compound & space group & system & theory & remark & calculated smallest direct gap [eV] & experiment \\
\hline
Ga4PAs2Sb & Amm2 & on the lattice of In4PAs2Sb & r2SCANh & doubtful: the step to a band edge, which was taken from another method's bands, may not hold here & 0.360 & - \\
alpha-cristobalite silicon dioxide & - & +1.2% biaxial strain in the (001) plane & GGA-PBE & - & 5.448 & unstrained SiO2 (P42/mnm): optical gap 8.75 eV (single crystal, 290 K, optical absorption threshold) \\
In$_2$PBr & P-6m2 & on the lattice of In2PCl & GGA-PBEsol & - & 0.204 & - \\
Rb$_4$SeS$_4$ & P-43m & - & HSE06@PBE & - & 1.872 & - \\
Zr$_3$N$_2$O$_3$ & Cmcm & +1% uniaxial strain along [001], other dimensions held & GGA-PBE & - & 2.931 & - \\
corundum-type gallium(III) oxide & - & - & GGA-PBE & - & 2.633 & smallest direct gap 5.3 eV (α (corundum)) \\
ordered AlAs$_{0.5}$P$_{0.5}$ & P3m1 & - & GW (G₀W₀@PBE) & - & 2.774 & - \\
ScInCd$_2$Al$_2$O$_8$ & Pm & at 3 GPa & r²SCAN & - & 2.234 & - \\
rubidium aluminate & Fd-3m & +0.8% biaxial strain in the (111) plane & HSE06@PBE & - & 4.979 & - \\
TlGaSSe & - & nanosheet & HSEsol & - & 1.099 & - \\
Pb2BiTaO6 & Pmm2 & - & r²SCAN & - & 1.889 & - \\
NaH & Fm-3m & - & HSE06@PBE & - & 5.811 & - \\